* tetragonal Cs$_2$AuPCl$_6$ (space group P4/mmm): PET-OMAD-S (machine-learned potential) VRH shear modulus G 14.07 GPa, Young's modulus (Voigt–Reuss–Hill average) 36.44 GPa, C$_{11}$ 74.29 GPa, C$_{12}$ 30.12 GPa, C$_{13}$ 14.54 GPa, C$_{33}$ 31.31 GPa
* austenite (iron): PET-OMat-S (machine-learned potential) (remark: not the ground state) VRH shear modulus G 99.24 GPa, Young's modulus (Voigt–Reuss–Hill average) 226.5 GPa, C$_{11}$ 164.6 GPa, C$_{12}$ 75.45 GPa, C$_{44}$ 168.2 GPa, ν$_H$ 0.141; vs experiment: Young's modulus = 120 GPa (austenite (fcc), 1185 K, dynamic technique), C11 = 154 GPa (fcc, 1428 K), C12 = 122 GPa (γ (fcc), single crystal, 1428 K, adiabatic, approximate), C44 = 77 GPa (fcc, 1428 K); Fe (Im-3m): Poisson's ratio = 0.29 (Armco iron); Fe (α, Im-3m): shear modulus = 80 GPa (298 K)
* trigonal InAl$_2$Bi$_3$ (space group P3m1): PBEsol (remark: doubtful) VRH shear modulus G 12.71 GPa, Young's modulus (Voigt–Reuss–Hill average) 34.51 GPa, C$_{11}$ 55.96 GPa, C$_{12}$ 40.37 GPa, C$_{13}$ 24.03 GPa, C$_{33}$ 74.59 GPa
* orthorhombic SrCdPCl (space group Pmm2): PBE VRH shear modulus G 10.40 GPa, Young's modulus (Voigt–Reuss–Hill average) 28.19 GPa, ν$_H$ 0.356, isotropic aggregate V$_P$ 3.381 km/s, S-wave velocity of the polycrystalline material 1.601 km/s, Debye characteristic temperature from elastic data 178.2 K
* trigonal V$_2$TiC$_3$ (space group P-3m1): PET-MAD-S 1.6 (machine-learned potential) VRH shear modulus G 167.3 GPa, Young's modulus (Voigt–Reuss–Hill average) 405.0 GPa, C$_{11}$ 443.6 GPa, C$_{12}$ 109.1 GPa, C$_{13}$ 144.2 GPa, C$_{33}$ 414.2 GPa
* tetragonal Bi$_2$O$_2$S (bismuth oxysulfide) (space group I4/mmm): PBEsol VRH shear modulus G 23.51 GPa, Young's modulus (Voigt–Reuss–Hill average) 65.06 GPa, C$_{11}$ 173.0 GPa, C$_{12}$ 82.24 GPa, C$_{13}$ 47.71 GPa
* InAlPAs (space group Pmm2), on the lattice of InGaPAs: PBE VRH shear modulus G 34.60 GPa, Young's modulus (Voigt–Reuss–Hill average) 87.39 GPa
* rock-salt zirconium carbide: MACE-MPA-0 (machine-learned potential) VRH shear modulus G 187.9 GPa, Young's modulus (Voigt–Reuss–Hill average) 459.8 GPa, C$_{11}$ 528.4 GPa, C$_{12}$ 151.7 GPa, C$_{44}$ 187.6 GPa, ν$_H$ 0.224; vs experiment: shear modulus = 178 GPa (B1, 300 K), Young's modulus = 395 GPa (298 K), C11 = 472 GPa (rock salt, single crystal), C12 = 98.7 GPa (rock salt, single crystal), C44 = 160 GPa (roughly, at room temperature, from phonon dispersion curves), Poisson's ratio = 0.2
* rhombohedral CsLaCl$_4$ (space group R-3m), in the CsLuCl$_4$ lattice: PBEsol VRH shear modulus G 12.26 GPa, Young's modulus (Voigt–Reuss–Hill average) 33.31 GPa, C$_{11}$ 54.45 GPa, C$_{12}$ 36.46 GPa, C$_{13}$ 31.00 GPa
* BaHF (space group F-43m): PBEsol VRH shear modulus G 23.44 GPa, Young's modulus (Voigt–Reuss–Hill average) 60.03 GPa, C$_{11}$ 73.10 GPa, C$_{12}$ 31.80 GPa, C$_{44}$ 25.51 GPa
* cubic indium phosphide (space group F-43m): PW91 VRH shear modulus G 31.76 GPa, Young's modulus (Voigt–Reuss–Hill average) 81.08 GPa, C$_{11}$ 88.21 GPa, C$_{12}$ 46.48 GPa, C$_{44}$ 42.10 GPa; vs experiment: shear modulus = 34 GPa, Young's modulus = 93.8 GPa (zincblende, isotropic polycrystal average), C11 = 101.1 GPa, C12 = 57.6 GPa (single crystal, 298 K), C44 = 46 GPa (single crystal, 298 K)
* cubic VCo$_2$Pb (space group Fm-3m): PET-OMat-S (machine-learned potential) VRH shear modulus G 33.80 GPa, Young's modulus (Voigt–Reuss–Hill average) 94.02 GPa, C$_{11}$ 163.3 GPa, C$_{12}$ 133.3 GPa, C$_{44}$ 57.70 GPa, ν$_H$ 0.391